DFT results

formula  symmetry  case  functional  remark  result  experiment
Ca2ZrTiO6  P4mm  -  PBE  -  average electron effective mass 0.78 mₑ  -
AsTeCl  -  sheet  r2SCAN  doubtful  average distance from each atom to its closest neighbor 2.361 Å; unit cell dimension b 7.072 Å; mean first-shell distance at the As site 2.235 Å  -
BaTiO2S  Pm, #6  -1.6% uniaxial strain along [010]  PBE  -  longest O–neighbour distance in the first coordination sphere 1.943 Å; mean strain normal to the load axis 0.741 %  -
In3Ga4As3Sb4  R3m  -  PBE  -  unit-cell parameter a 4.387 Å; cell parameter along the c axis 75.33 Å; ρ_calc 5.297 g/cc; average distance from each atom to its closest neighbor 2.633 Å; shortest Ga–neighbor distance in the first coordination shell 2.492 Å; longest Ga–neighbour distance in the first coordination sphere 2.699 Å  -
ordered PbS0.5Se0.5  R-3m, #166  -  PW91  -  mean atomic volume 28.4 Å³ per atom  -
Li3SbNi2O6  C2/c, #15  +0.75% biaxial strain in the (100) plane  PBE  -  unit-cell parameter a 9.938 Å; unit cell dimension b 9.147 Å; cell parameter along the c axis 5.303 Å; ρ_calc 4.943 g/cc; average distance from each atom to its closest neighbor 2.013 Å; shortest Li–neighbor distance in the first coordination shell 1.989 Å  -
MoW3Se8  -  sheet, +2% biaxial strain in its plane  GFN1-xTB (tight binding)  -  calculated minimum direct energy gap 1.566 eV  -
ordered GaAs0.2Sb0.8  I-4m2, #119  +1% biaxial strain in the (110) plane  PBE  -  mean atomic volume 29.0 Å³ per atom  -
Pd3P2S8  P-3m1, #164  -  GLLB-SC  -  average electron effective mass 1.15 mₑ  -
cubic PbTiO3  Pm-3m, #221  -  PET-OMAD-S+D3(BJ) (machine-learned potential)  -  mean atomic volume 11.8 Å³ per atom  PbTiO3 (P4mm): volume 12.66 Å³/atom (90 K, diffraction)
LaYCo4Cu4As4  Pm  -  PBEsol  -  mean atomic volume 14.4 Å³ per atom  -
ordered Mg0.5Zn0.5Se  P3m1, #156  P3m1 order with 25% unlike pairs  PBE+D3  doubtful: it includes the strain energy of another functional's geometry  formation energy -0.93 eV atom⁻¹  -
ordered Hf0.5Zr0.5O2  P-4m2, #115  +1.2% biaxial strain in the (001) plane  HSE06@PBE  -  calculated minimum direct energy gap 6.156 eV  -
AgCuCl2  R-3m  at 16 GPa  GFN1-xTB (tight binding)  -  mean atomic volume 16.0 Å³ per atom  -
β-Si3N4  P63/m, #176  +1.5% biaxial strain in the (0001) plane  PBE  -  frequency of the lowest Γ-point optical mode (negative values denote imaginary frequencies) 184.6 cm^-1; mean electronic dielectric constant ε∞ 4.324  unstrained Si3N4 (P63/m): electronic permittivity 4
InSbSe2Te  R3m  -  LDA  -  G_Hill 15.82 GPa; VRH Young's modulus 41.89 GPa; single-crystal elastic constant C11 83.84 GPa; single-crystal elastic constant C12 36.89 GPa; single-crystal elastic constant C13 26.13 GPa; single-crystal elastic constant C33 40.65 GPa  -